With optB88-vdW, we obtain for La_Ca in CaTaAs2 (R-3m, #166) (1 of 7 replaced) a ΔE_sub of -0.17 eV.
Calculations on Cu2InGa5P4S4 (I-42m, #121) with SOGGA11 yield a volume per atom of 20.3 Å3/atom.
With HISS, we obtain for the (11-20) face of Mg2NiO3 (P-3m1, #164) (slab thickness = 8.9 Å) a net magnetic moment μ of 0.33 μB per atom.
Calculations on Ta_Cu in La2Cu2O5 (Pbam, #55) (1 of 8 replaced) with r2SCAN-L (remark: doubtful: the average over energy may be far from the value at the Fermi level itself, and can even change the other way) yield a mean density of states in a window of roughly ±0.4 eV centred on E_F of 0.200 states/eV per atom.
With PBEsol+DMFT, we obtain for Au_i^{×} in Cs2AuMnBr6 (I4/mmm, #139) (30-atom simulation cell) a max. long-lived d moment (PM state) of 4.683 Bohr magnetons and an instantaneous d-shell moment (maximum over sites) of 4.721 Bohr magnetons.
With Stillinger-Weber (force field), we obtain for Cd2Zn2Te3S (Cm, #8) a volume per atom of 28.6 Å3/atom.
With r²SCAN, we obtain for a neutral N interstitial in Y2Pt3AlSi4 (P-4m2) (30-atom cell, from the pure elements) an E_form of 0.26 eV.
Calculations on the (100) face of Pt2CuIn (I4/mmm, #139) (slab thickness = 8.1 Å) with HSE06 (remark: doubtful: it includes the strain energy of another functional's geometry) yield a surface energy of 1.61 J m⁻².
Calculations on S substituting for P (next to 6 Nb) in Ta3Nb5As3P5 (P1) (1 in 10) with r²SCAN yield a ΔE_sub of -0.21 eV.
Calculations on ZrTi4N2 (R-3m) with PBEsol yield a mean density of states in a window of roughly ±0.4 eV centred on E_F of 0.901 states/eV per atom.
Measurements on InAs (zincblende, F-43m) find an electron affinity of 4.9 eV (298 K). With WC, we obtain for the (001) surface of InAs (P42/mnm) (6.5 Å film) an electron affinity (EA) of 4.72 eV.
In the lab, bulk Mn (P4132) shows a band gap of 0 eV (a metal, no gap). With PBEsol+DMFT, we obtain for the (111) face of Mn (Pm-3n, #223) (slab thickness = 4.1 Å) a calculated E_g of 0.00 eV.